DFT results

| formula | symmetry | system | experiment | method | remark | result |
|---|---|---|---|---|---|---|
| monoclinic POFCl₂ | P2₁/c, No. 14 | - | - | HSE06+D3(BJ) | - | theoretical smallest valence-to-conduction band gap at the same k-point 7.089 eV |
| WAl2 | Cmcm | at 1.5 GPa | - | PBEsol | - | V/N 14.8 Å3/atom |
| MgZnSSe | R3m | - | - | PBEsol | without LO-TO splitting | highest optical phonon frequency at Γ 380 cm^-1 |
| Fe2NiGa | F-43m | - | Fe2NiGa (Fm-3m): volume = 12.07 Å³/atom (diffraction) | r²SCAN-L | - | V/N 11.7 Å3/atom |
| rocksaline MgMoN₂ | - | (101̄0) biaxial strain, ε = +3% | - | r2SCAN | - | min. optical phonon freq. at Γ (imag. as negative) 105.4 cm^-1; average ε∞ 11.31; zero-frequency electronic refractive index (directional average) 3.363 |
| Al3As2Sb | Pmn21 | - | - | HLE17 | - | hole effective mass (harmonic mean over directions) 0.370 mₑ |
| orthorhombic LiAg₃TiSe₂S₂ | Cmm2, No. 35 | - | - | r²SCAN+D3(BJ)-ATM | - | V/N 23.7 Å3/atom |
| trigonal Cd₂HgZn₃S₆ | P3m1, No. 156 | - | - | Stillinger-Weber (force field) | without LO-TO splitting | highest optical phonon frequency at Γ 450 cm^-1 |